DFT results

Sc5FeAg4 (P4/mmm) was studied in PET-OMat-S (machine-learned potential), where its lowest zone-centre optic mode frequency (negative when imaginary) equals 45.60 1/cm. Within DFT (PBEsol), tetragonal Hf4NiSb (No. 124) is found to have a computed bandgap energy of 0.00 eV. Within DFT (PBEsol), SnHg2ZnTe4 (R3m) (remark: doubtful: the gap is so narrow that the bands may be inverted) is found to have a harmonic mean of the directional hole effective masses of 0.378 m_e. monoclinic Fe2Pt3Pd2 (No. 12) (up-up-down spin configuration) was studied in DFT (PBEsol), where its average nearest-neighbor distance equals 2.665 Å. SrRuAl2 (Cmcm) was studied in DFT (PBEsol), where its V/N equals 21.3 Å3/atom. Within HSE06 hybrid DFT, tetragonal Y3Ru2Sn (No. 123) is found to have an electronic DOS in a window of about ±0.2 eV centered on the Fermi energy of 0.344 states/eV per atom, a G_VRH of 43.40 GPa, a Hill Young's modulus E_H of 113.2 GPa, a C11 of 167.1 GPa, a C12 of 65.25 GPa and a C13 of 74.36 GPa. tetragonal BeMnS2 (No. 122) (1.5 GPa) was studied in r2SCAN meta-GGA, where its a-axis lattice constant equals 5.263 Å, its unit cell dimension c equals 9.956 Å, its ρ equals 3.084 g/cm³, its average nearest-neighbor distance equals 2.179 Å, its shortest center-to-vertex distance in the S coordination polyhedron equals 2.112 Å and its d_max from S to its first coordination shell equals 2.381 Å. orthorhombic Fe2Ru5Si (No. 55) was studied in HSE06 hybrid DFT (remark: not the ground state), where its computed bandgap energy equals 0.00 eV. Within r2SCAN meta-GGA, rhombohedral MgLu2HfO6 (No. 146) is found to have a photon energy at which the absorption coefficient reaches 10 μm⁻¹ of 5.696 eV, a reflectivity at 589 nm of 11.42 %, a refractive index n (λ = 589 nm) of 2.021, a 589 nm extinction coefficient of 0.000, a refractive index n (λ = 193 nm) of 2.772 and a 193 nm extinction coefficient of 0.775. Within HSE06 hybrid DFT, ThCr2Si2-type BaPd2As2 (I4/mmm) (at 4.5 GPa) is found to have an electronic DOS in a window of about ±0.2 eV centered on the Fermi energy of 0.340 states/eV per atom. Within r2SCAN meta-GGA, trigonal Al5InP2As4 (No. 156) (+1% axial strain in the [1-100] direction) is found to have a V/N of 23.0 Å3/atom. trigonal Mg3Zn5S6Te2 (No. 156) was studied in vdW-DF2, where its conduction-band effective mass equals 0.18 m_e. Within WC, monoclinic Ti2Al2C3 (No. 12) is found to have an electronic DOS in a window of about ±0.2 eV centered on the Fermi energy of 0.397 states/eV per atom. orthorhombic C4H4I2ZnN2 (No. 74) (3 GPa) was studied in optB88-vdW, where its harmonic mean of the directional hole effective masses equals 0.519 m_e. trigonal ZrSn2S6 (No. 162) (P-31m-ordered, unlike-pair fraction 33%) was studied in EV93, where its harmonic mean of the directional hole effective masses equals 1.229 m_e. Experimentally, B2O3 (P3121) has a volume of 9.05 Å³/atom (diffraction). β-B2O3 (No. 36) was studied in DFT (PBEsol), where its V/N equals 7.5 Å3/atom.